Benchmark for 1T-TaSe2

### Debye temperature
| source | value | notes |
|---|---|---|
| experiment | 206 K | calorimetric, PPMS specific heat |
| r²SCAN+rVV10 | 223 K | calculated |

### Lattice constant c
| source | value | notes |
|---|---|---|
| experiment | 6.272 Å | 1T |
| experiment | 6.256 Å | 3 K, neutron powder diffraction |
| rev-vdW-DF2 | 6.278 Å | calculated |
| rVV10 | 6.332 Å | calculated |
| r²SCAN+rVV10 | 6.306 Å | calculated |
| r²SCAN+D3(BJ) | 6.285 Å | calculated |
| PBE+D3(BJ) | 6.146 Å | calculated |

### Density
| source | value | notes |
|---|---|---|
| experiment | 8.569 g/cm³ | 1T |
| PBE+D3(BJ) | 8.936 g/cm³ | calculated |
| rev-vdW-DF2 | 8.609 g/cm³ | calculated |
| rVV10 | 8.233 g/cm³ | calculated |
| r²SCAN+rVV10 | 8.48 g/cm³ | calculated |
| vdW-DF3-opt2 | 8.69 g/cm³ | calculated |
| r²SCAN+D3(BJ) | 8.509 g/cm³ | calculated |
| r²SCAN+D4 | 8.35 g/cm³ | calculated |
| vdW-DF-cx | 8.83 g/cm³ | calculated |
| DFT-r2SCAN | 8.07 g/cm³ | calculated |
| DFT (LDA) | 9.19 g/cm³ | calculated |
| optB86b-vdW | 8.6 g/cm³ | calculated |
| DFT-PBE | 7.7 g/cm³ | calculated |

### Lattice constant a
| source | value | notes |
|---|---|---|
| experiment | 3.477 Å | 1T |
| rVV10 | 3.53 Å | calculated |
| rev-vdW-DF2 | 3.469 Å | calculated |
| PBE+D3(BJ) | 3.44 Å | calculated |
| r²SCAN+D3(BJ) | 3.483 Å | calculated |
| r²SCAN+rVV10 | 3.486 Å | calculated |